Calculated properties

Calculations on Na1 O2 Sb1 [P4mm] ((110)-plane biaxial strain: -1%) with PBEsol (remark: without LO-TO splitting) yield an ω_max(Γ) of 444 cm⁻¹.
Calculations on N2 O1 Ti2 [Cmc21] with r2SCAN (remark: without LO-TO splitting) yield an ω_max(Γ) of 879 cm⁻¹.
Calculations on O2 Pb1 Te1 Ti1 [P4mm] with SevenNet-l3i5 (machine-learned potential) (remark: without LO-TO splitting) yield an ω_max(Γ) of 391 cm⁻¹.
With PET-MAD-S 1.6 (machine-learned potential), we obtain for GaAl2As3 (gallium aluminum arsenide) [I-4m2] (uniaxially strained by -1% along [001]) (remark: without LO-TO splitting) an ω_max(Γ) of 387 cm⁻¹.
Experiment gives AlN (F-43m) a highest zone-centre phonon of 646 cm⁻¹ (film, infrared spectroscopic ellipsometry). Calculations on wurtzite AlN ((11-20)-plane biaxial strain: +2.4%) with MEAM (force field) (remark: without LO-TO splitting) yield an ω_max(Γ) of 780 cm⁻¹.
With MACE-MPA-0+D3(BJ) (machine-learned potential), we obtain for Li1 Na1 Nb1 S6 Ta1 [R3] (remark: without LO-TO splitting) an ω_max(Γ) of 448 cm⁻¹.
With PBE, we obtain for fluorite-type Al2Cu (10 GPa) (remark: without LO-TO splitting) an ω_max(Γ) of 321 cm⁻¹.
As measured, BN (F-43m) has a highest zone-centre phonon of 1055 cm⁻¹ (zinc blende, UV Raman). With LDA, we obtain for BN [F-43m] (remark: without LO-TO splitting) an ω_max(Γ) of 1077 cm⁻¹.